Calculated properties

In the lab, undoped V2O5 (Pmmn) shows a band gap of 2.24 eV (single crystal). At the GW (G0W0@HSE06) level, Se_O (1-fold site) in α-V₂O₅ (Pmmn) (substituted fraction x = 1/20) shows a calculated largest energy gap near the Fermi level of 3.086 eV and a calculated HOMO-LUMO gap of 3.086 eV.
At the r²SCAN+rVV10 level, CaTi₂O₄ (calcium titanium oxide) (Cmcm) shows a density of states N(E) averaged over approximately EF ± 0.4 eV of 0.409 states/eV per atom.
According to PBEsol, intermetallic Co₃Cu (P4/mmm) has an isotropic aggregate VP of 6.016 km s⁻¹, a polycrystalline shear wave velocity of 3.150 km s⁻¹ and a θD from elastic constants of 476.6 K.
At the HSE06 level, Fe8Sn (I4/mmm) (remark: doubtful: it includes the strain energy of another functional's geometry) shows a ΔEf of 0.51 eV/atom.
At the MS1 level, VFeP (Pnma) shows a calculated bandgap energy of 0.00 eV.
At the HSE06 level, neutral V_Co (next to 8 Co, 1 Nb, 1 Ta and 2 Ti) in intermetallic TiTaNbCo₉ (Amm2) (24-atom host supercell) shows a density of states N(E) averaged over approximately EF ± 0.4 eV of 0.393 states/eV per atom.
According to r²SCAN, intermetallic Ta₄Ag₇PdCu₄ (I4mm) has a crystal density of 12.16 g cm⁻³, a mean NN distance of 2.709 Å, a unit-cell edge length a of 5.588 Å, a lattice parameter c of 16.09 Å, a mean bond length at the Ag site for 12-fold coordination of 2.818 Å and a mean bond length at the Pd site for 12-fold coordination of 2.786 Å.
Experiment gives GeAs2Te4 (R-3m) a = 4.083, c = 40.38 Å (trigonal). According to r²SCAN+rVV10, GeAs₂Te₄ (R3̄m) has a unit-cell edge length a of 4.084 Å and a lattice parameter c of 40.36 Å.
According to r²SCAN, W_Ca in K2NiF4-type Ca₂SiO₄ (substituted fraction x = 1/10) (remark: doubtful: the run may have ended in a false, metastable or unconverged electronic or spin state) has a ΔE_sub of 9.57 eV.
According to HSEsol, PbCo₂F₆ (lead cobalt fluoride) (P3̄1m) has a calculated largest energy gap near the Fermi level of 4.656 eV, a calculated HOMO-LUMO gap of 4.656 eV and a maximum spin magnetic moment on a single atom of 2.773 μB.
At the HSE06 level, neutral Cuᵢ in Zn₂Cr₃AlSe₈ (zinc chromium aluminum selenide) (R3̄m) (28-atom cell, μi = μi(pure element)) (remark: doubtful: it includes the strain energy of another functional's geometry) shows a ΔEf of 1.44 eV.
At the r²SCAN level, a (100) film of intermetallic WMo (thickness: approx. 8 Å) shows a density of states N(E) averaged over approximately EF ± 0.2 eV of 0.980 states/eV per atom.
At the MS-B86bl level, a sheet of Zr₂SeTe₃ (P3̄m1) (thickness of 2 layers) shows a work function Φ of 4.89 eV.
At the r²SCAN level, intermetallic CoPt₅ (P4/mmm) shows a density of states N(E) averaged over approximately EF ± 0.2 eV of 1.139 states/eV per atom, a spin polarization near the Fermi level of -23.19 % and a maximum spin magnetic moment on a single atom of 2.199 μB.
According to r²SCAN+D3(BJ), a sheet of SiSTe (P2₁/c) (thickness of 2 layers) has an electron affinity of 3.51 eV.
At the HSEsol level, Mn₂SSe₂ (R3̄m) shows a calculated bandgap energy of 0.00 eV.
At the HSE06 level, a (100) slab of CsCuS (cesium copper sulfide) (Cmcm) (10.5-Å-thick slab) shows a surface energy per unit area of 0.23 J m⁻².
According to MEAM (force field), VPd (P4/nmm) (remark: doubtful: it relaxed to a cell whose proportions differ from the given one's by over 8%) has a cell volume per atom of 14.4 Å³/atom.
According to HSE06, vanadium substituting for Ti in HfTiN₂O (I4mm) (substituted fraction x = 1/5) (remark: doubtful) has a calculated largest energy gap near the Fermi level of 1.941 eV.
At the CAM-B3LYP level, La₃ScAs₄Te₄ (Pm) shows a calculated bandgap energy of 2.52 eV.
According to PBEsol, Mo_Cr in intermetallic V₂CrMn (P4/mmm) (substituted fraction x = 1/8) has a density of states N(E) averaged over approximately EF ± 0.4 eV of 0.639 states/eV per atom.
According to r²SCAN, neutral Pt_Au (site 5 of 5) in intermetallic PtAu₁₅ (P6̄m2) (supercell size: 32 atoms, chemical potential limit: Pt-rich) has a ΔEf of 0.13 eV.
At the HSE06 level, Nb₆Co₂BiSb (niobium cobalt bismuth antimonide) (Pm) shows a density of states N(E) averaged over approximately EF ± 0.4 eV of 0.470 states/eV per atom and a mixing energy relative to Nb₃CoBi and Nb₃CoSb in the P21/m structure of 2.302 meV atom⁻¹.
Experiment gives undoped B3Si (Imma) a band gap of 2.0 eV (diffuse reflectance). At the HSE06 level, copper replacing boron (site 1 of 4) in B3Si (Imma) (site fraction 1/48) shows a calculated largest energy gap near the Fermi level of 0.883 eV and a calculated HOMO-LUMO gap of 0.883 eV.
According to r²SCAN+rVV10, Fe₂P₂O₇ (010) (C2/m) (8.0-Å-thick slab) has a maximum spin magnetic moment on a single atom of 3.450 μB.
According to HSE06, a (101) slab of SrGaAlSe₄ (strontium gallium aluminum selenide) (P4/nbm) (7.2-Å-thick slab) has a calculated Eg (direct) of 2.919 eV.
According to HSE06, a (001) film of EuVO₄ (europium vanadium oxide) (thickness: approx. 11 Å) has a maximum spin magnetic moment on a single atom of 5.963 μB.
According to WC, intermetallic AgCuAl (P2₁/m) has a density of states N(E) averaged over approximately EF ± 0.2 eV of 0.268 states/eV per atom.
At the r²SCAN level, a (100) slab of SrMnRhGe₂ (strontium manganese rhodium germanide) (I4̄m2) (6.2-Å-thick slab) shows a net spin moment of 0.69 Bohr magnetons per atom.
At the HSEsol level, Mn substituting for Cr in HfWCr4 (F-43m) (1 in 16) shows a density of states N(E) averaged over approximately EF ± 0.4 eV of 0.652 states/eV per atom.
At the PET-OMat-S (machine-learned potential) level, neutral V_Si (site 1 of 2) in RuNi₃Si₈ (ruthenium nickel silicide) (Fmmm) (24-atom cell, μi = μi(pure element)) shows a ΔEf of 1.62 eV.
At the BEEF-vdW level, the (10-10) surface of Sc3Ir2In3 (P-62m) (19.2 Å film) (remark: doubtful) shows a density of states N(E) averaged over approximately EF ± 0.2 eV of 0.625 states/eV per atom.